| crystal | symmetry | case | method | remark | result | experiment |
|---|---|---|---|---|---|---|
| Na3Bi (trisodium bismuthide) | Fm-3m, #225 | (110) surface, 8.1-Å-thick slab | PBEsol+D3(BJ) | doubtful: it includes the strain energy of another functional's geometry | surface energy γ 0.64 J/m^2 | - |
| Mn2As (dimanganese arsenide) | P4/nmm, #129 | (100) surface, 3.6-Å-thick slab | PET-OMat-S (machine-learned potential) | - | surface energy γ 1.29 J/m^2 | - |
| GeSi5P2N6 | Pm | - | PET-OMat-S (machine-learned potential) | - | bulk elastic modulus 146 GPa | - |
| Ga2Al2PN3 | Fmm2, #42 | - | HSE06@PBE | - | computed band-gap energy 1.98 eV | - |
| gamma-nickel(II) orthosilicate | - | - | DFT-PBE | - | ΔHf -1.53 eV per atom | formation enthalpy -1390 kJ/mol, or -2.058 eV/atom (powder, 298.15 K) |
| MgI2 | - | sheet | PBE+D4 | - | electron affinity (EA) 2.83 eV | - |
| ordered W0.5Mo0.5Se2 | P-6m2, #187 | neutral selenium vacancy (next to 3 Mo), (0001)-oriented, in-plane biaxial strain of -1.6%, supercell size 24 atoms | PBE+D3(BJ) | - | average outward displacement of the defect's nearest neighbors -0.050 angstrom; maximum host-atom displacement 0.063 angstrom | - |
| Pt10TlInAsP | Pmm2, #25 | - | DFT-PBE | - | DOS near EF (about ±0.4 eV) 0.246 states/eV per atom | - |